Simulation summary

Formula & Space group & Case & Theory & Atomic volume [Å3/atom] & experiment \\
\hline
InVP2Br2 & P-6m2 & - & PBE+D3(BJ) & 22.8 & - \\
Ga4Se3S & P-6m2 & - & PBE+D3(BJ) & 23.6 & - \\
monoclinic VCrB$_7$C & Pm & under biaxial strain of +1.5% in the (001) plane & MACE-MPA-0 (machine-learned potential) & 7.7 & - \\
orthorhombic Ir$_7$Pt & Cmmm & under biaxial strain of -2.4% in the (010) plane & PET-OMAD-S (machine-learned potential) & 13.7 & - \\
hexagonal Ba$_2$Hf$_2$P$_3$Cl$_3$ & P$\bar{6}$m2 & under biaxial strain of -4.5% in the (0001) plane & PET-OMAD-S (machine-learned potential) & 22.2 & - \\
cubic Ti$_2$Ni & Fd$\bar{3}$m & [001] axis strained uniaxially by +1.2% & PET-MAD-S 1.6 (machine-learned potential) & 14.8 & unstrained Ti2Ni (Fd-3m): volume = 14.94 Å³/atom (diffraction) \\
GaInAsSb & C2/m & at 4 GPa & DFT (PBEsol) & 21.3 & - \\
cubic TiCoMoAl & F$\bar{4}$3m & - & DFT (PBE) & 14.5 & - \\
Au2PbP2 & Cmcm & -0.75% biaxial strain in the (001) plane & vdW-DF-cx & 20.8 & unstrained Au2PbP2 (Cmcm): volume = 20.64 Å³/atom (diffraction) \\
BaCdOSe & Cmcm & - & DFT (PBE) & 23.9 & - \\
trigonal PbTiCSn & P3m1 & - & rev-vdW-DF2 & 21.3 & - \\
orthorhombic Be$_2$Pd$_3$ & Fmmm & - & DFT (r2SCAN) & 11.9 & - \\
hexagonal CdS & P6$_3$mc & - & PET-OMat-S (machine-learned potential) & 26.1 & CdS (F-43m): volume = 24.81 Å³/atom (diffraction) \\
orthorhombic Ti$_2$NbVSi$_4$ & Pmmm & under biaxial strain of -3% in the (001) plane & DFT (PBEsol) & 13.8 & - \\
TaNbN2 & Imm2 & - & PET-OMAD-S (machine-learned potential) & 10.7 & - \\
monoclinic NbW$_3$Se$_6$Te$_2$ & Pm & [010] axis strained uniaxially by -0.8% & optB88-vdW & 23.2 & - \\
monoclinic HgPBr & Cm & - & DFT (LDA) & 25.5 & - \\
orthorhombic Re$_3$B & Cmcm & at 9 gigapascals & DFT (r2SCAN) & 12.0 & Re3B (Cmcm) at ambient pressure: volume = 12.21 Å³/atom (diffraction) \\
monoclinic Pt$_3$PdSi$_4$ & Pm & - & DFT (PBEsol) & 14.8 & - \\
monoclinic Tm$_2$Mn$_4$NiB$_4$ & C2/m & - & DFT (PBE) & 12.3 & - \\
zinc-blende GaAs & F-43m & +1.5% biaxial strain in the (001) plane & PBE+D3(BJ) & 23.5 & unstrained GaAs (F-43m): volume = 22.59 Å³/atom (diffraction) \\
tetragonal BaSrTi$_2$O$_6$ & P4mm & - & DFT (PBEsol) & 12.3 & - \\
monoclinic Cd$_3$STe$_2$ & Cm & at 1 gigapascals & optB88-vdW & 32.0 & - \\
rhombohedral PbB$_2$VO$_6$ & R$\bar{3}$ & - & MACE-MPA-0 (machine-learned potential) & 11.6 & - \\
WVSi & I4mm & - & DFT (PBE) & 14.0 & - \\
hcp Ir & - & - & PW91 & 14.6 & Ir (Fm-3m): volume = 14.15 Å³/atom (diffraction) \\
hexagonal Li$_6$CoBi$_2$ & P$\bar{6}$2m & - & DFT (PBEsol) & 18.6 & - \\
cubic TaNbW$_2$ & F$\bar{4}$3m & - & DFT (r2SCAN) & 16.8 & - \\
tetragonal ZrNbCN & P4/mmm & under biaxial strain of -0.5% in the (001) plane & DFT (PBEsol) & 11.4 & - \\
wurtzite ZnSe & P6$_3$mc & - & DFT (PBEsol) & 22.5 & volume = 22.39 Å³/atom (diffraction) \\
rhombohedral PdAu & R$\bar{3}$m & [1$\bar{1}$00] axis strained uniaxially by +2.4% & DFT (PBEsol) & 15.8 & - \\
monoclinic MgH$_4$O$_2$Cl$_2$ & C2/m & - & DFT (PBE) & 13.6 & volume = 12.65 Å³/atom (298 K, diffraction) \\